When D022 VAl3 (-0.8% uniaxial strain along [100]) is calculated with MACE-MPA-0 (machine-learned potential) (remark: without LO-TO splitting), the highest Γ-point phonon frequency is 333 cm⁻¹.

We ran PBEsol on Ti2InS [R3m] and found that its volume per atom is 17 Å^3/atom.

We ran SevenNet-0 (machine-learned potential) on sodium titanium bismuth oxide (NaTi2BiO6) [R3] and found that its volume per atom is 12 Å^3/atom.

When Sc2ZrTiAu8 [I4/mmm] is calculated with PBEsol+DMFT, the computed energy gap is 0.0 eV.

We ran HSE06 on MgSiS3 [R-3] and found that its computed energy gap is 2.5 eV.

We ran B3LYP on AgCuTlInTe4 [I-4] and found that its computed minimum direct band gap is 0.301 eV.

We ran r2SCAN on Pt2Cl5F3 [Cm] and found that its CBM effective mass is 0.76 m₀.

We ran HSE06 on Li2PbGeTe3Se [Cm] and found that its highest zone-center phonon frequency of the computed cell is 310.4 cm⁻¹.

We ran TPSS on RbClF [I4/mmm] (remark: doubtful) and found that its directionally averaged hole effective mass (harmonic mean) is 4.817 m₀.

We ran r2SCAN+rVV10 on nickel zinc selenide (Ni5ZnSe) [P4/mmm] and found that its volume per atom is 12 Å^3/atom.

We ran LDA on Mg2PN3 [Cmc21] and found that its volume per atom is 11 Å^3/atom. Experimentally, Mg2PN3 (Cmc21) has a volume of 10.87 Å³/atom (diffraction).

When CrMn2Pt [P4/mmm] is calculated with optB88-vdW (remark: doubtful), the volume per atom is 13 Å^3/atom.

We ran LDA on Al3BN2P2 [P-4m2] (+1.6% biaxial strain in the (001) plane) and found that its strain energy is 4.591 meV per atom and its average in-plane stress (σxx + σyy)/2 (tensile > 0) is 3.611 GPa.

We ran LDA on Al4SiGe3O14 [R-3m] (remark: doubtful: it includes the strain energy of another functional's geometry) and found that its E_f is -2.5 eV atom⁻¹.

We ran PET-MAD-S 1.6 (machine-learned potential) on Au2GeSe3 [Imm2] and found that its lowest zone-center optical phonon frequency (negative if imaginary) is 24.61 cm⁻¹.

We ran PBEsol on KInO2 [P63/mmc] (remark: without LO-TO splitting) and found that its highest Γ-point phonon frequency is 497 cm⁻¹.

When lithium ruthenium boride (LiRu2B2) [P4/mbm] is calculated with MACE-MPA-0 (machine-learned potential), the B0 is 289 GPa.

We ran HSE06 on Rh2PdZn3 [P4/mmm] (+1% biaxial strain in the (100) plane) and found that its volume per atom is 14 Å^3/atom.

When intermetallic LaPd4Au [Cmmm] is calculated with PBEsol (remark: without LO-TO splitting), the highest Γ-point phonon frequency is 262 cm⁻¹.

We ran PET-OMat-S (machine-learned potential) on Cd3Hg5S6Se2 [P3m1] (remark: without LO-TO splitting) and found that its highest Γ-point phonon frequency is 271 cm⁻¹.

When Pt [Cmcm] is calculated with PET-OMAD-S (machine-learned potential), the total energy with respect to the face-centered cubic phase is 58.68 meV per atom.

We ran AM05 on HfPbGe2O8 [C2/m] (on the lattice of HfSnGe2O8) and found that its computed energy gap is 1.3 eV.

We ran r2SCAN on tin silicide (SnSi7) [I-42m] (at 4 GPa) and found that its ΔV/V is -4.085 %.

We ran r2SCAN+SOC on zinc-blende SnGe and found that its DOS near EF (about ±0.4 eV) is 0.040 states/eV per atom.